MACE-MPA-0 (machine-learned potential) predicts that antifluorite Ca2Ge has a heat of formation of -0.61 eV atom⁻¹. r2SCAN meta-GGA predicts that tetragonal Co2Ni3Al3 in P4/mmm, tetragonal has a calculated bandgap of 0.00 eV. SevenNet-0+D3(BJ) (machine-learned potential) gives rhombohedral ordered Cd0.25Zn0.75O in R-3m, rhombohedral ((0001) in-plane biaxial strain of -2%) an elastic strain energy of 6.948 meV per atom and an avg. in-plane stress (+ = tension) of -5.187 GPa. GGA-PBEsol predicts that BaBiPO6 in P312 has a volume per atom of 14.5 Å³/atom. PBEsol+DMFT predicts that tetragonal PtPd2Al in P4/mmm, tetragonal has a maximum long-time d-shell magnetic moment in the paramagnetic phase of 0.041 μ_B, a largest instantaneous d-electron local moment of 0.735 μ_B and a quasiparticle mass renormalization of 1.044. MACE-MPA-0 (machine-learned potential) gives rhombohedral LiSc2NbO6 in R3, rhombohedral an elastic constant C44 of 50.62 GPa, a Poisson's ratio (Hill) of 0.239, an isotropic aggregate VP of 6.556 km s⁻¹, an isotropic aggregate VS of 3.839 km s⁻¹ and a Debye temperature from elastic wave velocities of 553.4 K. r2SCAN meta-GGA gives rhombohedral BiFeO3 in R3c (+1.8% shear strain between [0001] and [11-20]) (remark: doubtful) a harmonic mean of the directional hole effective masses of 1.503 m_0. RPA@r2SCAN predicts that cubic Cr6SnP in Pm-3, cubic has a heat of formation of 0.00 eV atom⁻¹. GGA-PBEsol gives monoclinic LiCu7O4 in C2/m, monoclinic (remark: doubtful) a harmonic mean of the directional hole effective masses of 0.412 m_0. GGA-PBEsol predicts that monoclinic Al3S4 in C2/m, monoclinic has a volume per atom of 17.3 Å³/atom. rMGGAC gives MgAg2Cd in P4/mmm a DOS within ~0.2 eV of EF of 0.269 states/eV per atom. HSE06 hybrid DFT predicts that tetragonal Rb3CrO8 in I-42m, tetragonal has a magnetic moment of 0.08 μB per atom. LAK predicts that tetragonal Ti4RuFe3 in I4/mmm, tetragonal has a DOS within ~0.4 eV of EF of 0.202 states/eV per atom. WC gives hexagonal AlB2 in P6/mmm, hexagonal (+1% [11-20] uniaxial strain) a DOS within ~0.2 eV of EF of 0.124 states/eV per atom. HSE06+D3 predicts that monoclinic LiH3O2 in C2/m, monoclinic ((001) in-plane biaxial strain of +0.75%) has a volume per atom of 7.3 Å³/atom. In experiments on unstrained LiH3O2 (C2/m), the volume is 7.59 Å³/atom (diffraction). r2SCAN meta-GGA predicts that rhombohedral Sc4PtNi2Ga in R-3m, rhombohedral has a calculated bandgap of 0.00 eV. r2SCAN meta-GGA predicts that cubic Cs2KYBr6 in Fm-3m, cubic ((001) in-plane biaxial strain of +2.4%) (remark: doubtful) has a harmonic mean of the directional hole effective masses of 1.929 m_0. GGA-PBEsol predicts that monoclinic LaY4ScO9 in Cm, monoclinic has a calculated bandgap of 3.67 eV. HSE06 hybrid DFT predicts that tetragonal ordered Zr0.5Ti0.5O2 in P-42_1m, tetragonal (remark: doubtful) has an average electron effective mass of 1.19 m_0. HSE06 hybrid DFT gives orthorhombic Li2SnO3 in Cmc2_1, orthorhombic a calculated bandgap of 3.76 eV. r2SCAN meta-GGA gives monoclinic InLaAu2Zn2 in C2/m, monoclinic a volume per atom of 21.0 Å³/atom. PET-MAD-S 1.6 (machine-learned potential) gives cubic Cd2NF in Fd-3m, cubic a volume per atom of 14.4 Å³/atom. HSE06+D3 gives C4O2Se4 in P21/c (+0.75% biaxial strain in the (010) plane) a volume per atom of 20.6 Å³/atom. r2SCAN meta-GGA predicts that tetragonal AgZnNbO4 in I-4, tetragonal ((001) in-plane biaxial strain of -1.5%) has an average electron effective mass of 0.61 m_0.